At the PET-OMAD-S (machine-learned potential) level, CaGaGeH (space group P3m1) shows a K0 of 54 GPa.
According to GGA-PBEsol, NaLiNb2O6 (space group R3) has a K0 of 84 GPa.
According to GGA-PBEsol, yttrium monotelluride (YTe) (space group P-6m2) has a K0 of 66 GPa. As measured, YTe (Fm-3m) has a bulk modulus of 67 GPa (powder, high-pressure energy-dispersive XRD).
At the GGA-PBEsol level, MoNiAl2 (space group Fm-3m) shows a K0 of 168 GPa.
At the BLYP level, fcc gold shows a K0 of 102 GPa. Experiment gives it a bulk modulus of 167 GPa (fcc, commercial purity).
At the PET-OMAD-S (machine-learned potential) level, alpha-tantalum hemicarbide (at 6 GPa) shows a K0 of 259 GPa.
At the GGA-PBEsol level, L12 AuCu3 (space group Pm-3m) (at 4 GPa) shows a K0 of 195 GPa. In experiments on AuCu3 (Pm-3m) at ambient pressure, the bulk modulus is 152 GPa.
According to PET-OMAD-S (machine-learned potential), CaAl2Si2 (space group P-3m1) has a K0 of 59 GPa.
According to GGA-PBEsol, 3R-copper aluminum oxide (at 8 GPa) has a K0 of 215 GPa. Experiment gives CuAlO2 (R-3m) a bulk modulus of 200 GPa (high-pressure X-ray diffraction).
At the PET-OMAD-S (machine-learned potential) level, rock-salt rubidium fluoride shows a K0 of 29 GPa. When it is measured, the bulk modulus is 26.7 GPa (ultrasonic).
At the DFT-LDA level, rock-salt lead sulfide (at 1 GPa) shows a K0 of 70 GPa. As measured, PbS (galena, Fm-3m) at ambient pressure has a bulk modulus of 59.3 GPa.
According to GGA-PBEsol, anti-CdCl2-type cesium oxide (at 1.5 GPa) has a K0 of 21 GPa.
According to PET-OMat-S (machine-learned potential), InScN2 (space group P3m1) has a K0 of 128 GPa.
According to SevenNet-0 (machine-learned potential), Nb2C (space group P-3m1) has a K0 of 212 GPa.
At the GGA-PBEsol level, CsBi (space group P4/mmm) shows a K0 of 25 GPa.
According to GGA-PBEsol, zinc-blende CdS (space group F-43m) (-2.25% biaxial strain in the (111) plane) has a K0 of 68 GPa. Measurements on unstrained CdS (hexagonal, P63mc) find a bulk modulus of 59 GPa (polycrystal, 293 K).